r2SCAN run on Cd2HfTiO6 (space group R3) finished: calculated E_gap = 3.58 eV
r²SCAN+SOC run on V5Mo4Rh (101) (space group P4/mmm, tetragonal), d_slab = 11.9 Å finished: calculated E_gap = 0.00 eV
HISS run on MgHg4Te5 (space group R3m), (010) surface, 4.6 Å film finished: calculated E_gap = 2.43 eV
PBEsol+DMFT run on TiNbWAl (110) (space group P4mm, tetragonal), d_slab = 4.6 Å finished: calculated E_gap = 0.00 eV
HSE06 run on gallium antimonide (001) (space group P42/mnm, tetragonal), d_slab = 8.7 Å finished: calculated E_gap = 1.24 eV [expt.: bulk GaSb (F-43m): band gap 0.67 eV (direct)]
LDA run on NiBiSe, (001) film, about 9 Å thick finished: calculated E_gap = 0.00 eV
HSE06 run on Mg4Pt2Ga3, (100) slab, film thickness ~14 Å, plane indexed on the ordered lattice finished: calculated E_gap = 0.00 eV
PBEsol run on CeTiGe (100) (space group P4/nmm, tetragonal), d_slab = 10.0 Å finished: calculated E_gap = 0.00 eV [expt.: bulk CeTiGe (P4/nmm): band gap 0 eV (a metal, no gap)]
HSE06 run on Rb2NiS2, (010) slab, ~11 Å thick, indexed on the ordered crystal's axes, outermost S replaced by O finished: calculated E_gap = 1.00 eV
mBEEF run on ZrBrCl (space group P21/m, monoclinic), two-dimensional (2D) nanosheet, number of layers: 2 finished: calculated E_gap = 0.59 eV
PBEsol run on Ge5S2Se2Te (space group Cm, monoclinic) (remark: doubtful: the gap is so narrow that the bands may be crossed or inverted) finished: calculated E_gap = 0.04 eV
PBEsol run on MgZnGeSiAs4 (space group I-4) finished: calculated E_gap = 0.83 eV
B3PW91 run on orthorhombic lanthanum indate finished: calculated E_gap = 4.65 eV
HSE06 run on Li3AlGa2O6 (space group Cm) finished: calculated E_gap = 2.84 eV
LDA run on Hf2ZrRhAu2Al3 (space group Amm2), (010) surface, 17.4 Å film finished: calculated E_gap = 0.00 eV
LDA run on MgPb2S3 (space group P-3m1, trigonal) finished: calculated E_gap = 0.43 eV
HSEsol run on KClF2 (11-20) (space group R-3m, rhombohedral), d_slab = 6.5 Å finished: calculated E_gap = 5.14 eV
r²SCAN+SOC run on Mg2Rh2Si (space group P4/mbm), (100) surface, 6.1 Å film finished: calculated E_gap = 0.00 eV
sX-LDA run on YNbIr2Sb2 (space group Pmn21, orthorhombic) finished: calculated E_gap = 0.87 eV
HSE06+D3(BJ) run on NbW2Mo2S10 (space group Cm) finished: calculated E_gap = 0.00 eV
TM run on Fe4Ru8MgInGa2 (space group I4/mmm) finished: calculated E_gap = 0.00 eV
HSE06 run on SrLaPd2As2 (space group Imm2) finished: calculated E_gap = 0.00 eV
rVV10 run on vanadyl phosphate (space group P4/nmm, tetragonal), two-dimensional (2D) nanosheet, number of layers: 2 finished: calculated E_gap = 1.41 eV
BEEF-vdW run on Fe2Pt2Ni5, (100) slab, ~12 Å thick, indexed on the ordered crystal's axes, outermost Ni replaced by Pd finished: calculated E_gap = 0.00 eV